Simulation summary

With HSE06, we obtain for Na3SrTaO5 (P-1) a calculated band-gap energy of 5.70 eV. Calculations on Na4Zn3S5 (Pnma) with DD-RSH-CAM with spin-orbit coupling yield a calculated band-gap energy of 4.11 eV. Calculations on LiCa3AlAs2S2 (R3m) with DD-RSH-CAM with spin-orbit coupling yield a calculated band-gap energy of 1.34 eV. Calculations on ordered Mg0.5Zn0.5O (R-3m) with DD-r2SCANH with spin-orbit coupling yield a calculated band-gap energy of 5.97 eV. In experiments on Mg0.5Zn0.5O (alloy, P63mc), the band gap is 4.5 eV (film). With DD-RSH-CAM with spin-orbit coupling, we obtain for ordered CuGa0.5Al0.5Te2 (I-4) a calculated band-gap energy of 1.66 eV. Experiment gives CuGa0.5Al0.5Te2 (alloy, I-42d) a band gap of 1.42 eV (nanostructure). Calculations on Ac2MgTiS6 (P2_1/c) with HSE06 yield a calculated band-gap energy of 1.96 eV. Calculations on CsScTeSe (P2_1/m) with HSE06 yield a calculated band-gap energy of 1.64 eV. Calculations on Cu2TiO3 (P4/mmm) with HSE06 yield a calculated band-gap energy of 3.38 eV. Calculations on Rb3Ho2I9 (P6_3/m) with HSE06 (remark: 4f levels left out) yield a calculated band-gap energy of 3.91 eV. Calculations on EuMg7Ga8Al8O32 (C2) with r2SCAN yield a calculated band-gap energy of 0.00 eV. Calculations on CdZn19Sn20N40 (P-4) with HSE06 yield a calculated band-gap energy of 1.13 eV. Calculations on ordered In0.5Al0.5N (P3m1) with r2SCAN+rVV10 yield a calculated band-gap energy of 1.35 eV. As measured, In0.5Al0.5N (alloy, wurtzite, P63mc) has an optical gap of 2.56 eV (film, sputtered on sapphire, degenerate n-type 10^20-10^21 cm-3, Burstein-Moss shifted). With r2SCAN, we obtain for CrTa5S4 (Aem2) a calculated band-gap energy of 0.00 eV. With r2SCAN+rVV10, we obtain for Al7Cr3Te14 (R-3) a calculated band-gap energy of 0.00 eV. With HSE06, we obtain for Sb(TeO3)Cl (Pnma) a calculated band-gap energy of 4.48 eV. With HSE06, we obtain for ScOI (C2/m) a calculated band-gap energy of 3.09 eV.